La6NiI10 in P-1
functional: r2SCAN+rVV10
formation energy from the elements: -1.47 eV atom⁻¹

tetragonal ZrMoPd6 in I4_1/amd
functional: r²SCAN
formation energy from the elements: -0.43 eV atom⁻¹

Rb2Nb3Re3Te6 in P-6
functional: r²SCAN
formation energy from the elements: -0.61 eV atom⁻¹

trigonal ReO3 in P-31c
functional: GGA-PBE
formation energy from the elements: -1.58 eV atom⁻¹
lab value: ReO3 (Pm-3m): formation enthalpy = -605 kJ/mol (298 K)

tetragonal Sr2HfGeO6 in I4/m
functional: PBE0
formation energy from the elements: -2.91 eV atom⁻¹

tetragonal CsTl4F5 in P4/n
functional: r²SCAN
formation energy from the elements: -2.05 eV atom⁻¹

hexagonal Ni3Sn
functional: GGA-PBE
formation energy from the elements: -0.17 eV atom⁻¹
lab value: formation enthalpy = -93.8 kJ/mol

hexagonal Mo5Si3C in P6_3/mcm
functional: r²SCAN
formation energy from the elements: -0.32 eV atom⁻¹